Simulation summary

Q: What does PBEsol give for CoPtIr2Si5 (space group P3m1)?
A: The ΔEf is -0.48 eV/atom.

Task: estimate the r2SCAN result for Y6P3As2Bi (space group C2/m).
Answer: ΔEf -1.71 eV/atom

Task: estimate the BEEF-vdW result for Ba3ScFe2O9 (space group P-3m1) (remark: doubtful: it includes the strain energy of another functional's geometry).
Answer: ΔEf -2.33 eV/atom

Task: estimate the r2SCAN result for TiZnGa (space group P6_3/mmc).
Answer: ΔEf -0.39 eV/atom

Q: What does LDA give for In4NP2Sb (space group P3m1) (P3m1 order with 40% unlike pairs)?
A: The electronic density of states near the Fermi level (within about 0.4 eV) is 0.124 states/eV per atom.

Task: estimate the PBEsol result for Sr2PtAg (space group R3m).
Answer: ΔEf -0.41 eV/atom

Experimentally, unstrained Fe2AlB2 (Cmmm) has a saturation moment per atom of 0.48 μB (2 K, saturation magnetisation).
Q: What does MS-PBEl give for Fe2AlB2 (space group Cmmm) (+3.6% uniaxial strain along [100])?
A: The net spin moment is 0.57 μB per atom.

Task: estimate the PBEsol result for CaCo7O12 (space group Im-3) (remark: not the ground state; doubtful).
Answer: electronic density of states near the Fermi level (within about 0.4 eV) 0.702 states/eV per atom, spin polarization P close to the Fermi level -41.59 % and max. atomic spin moment ms 1.509 μB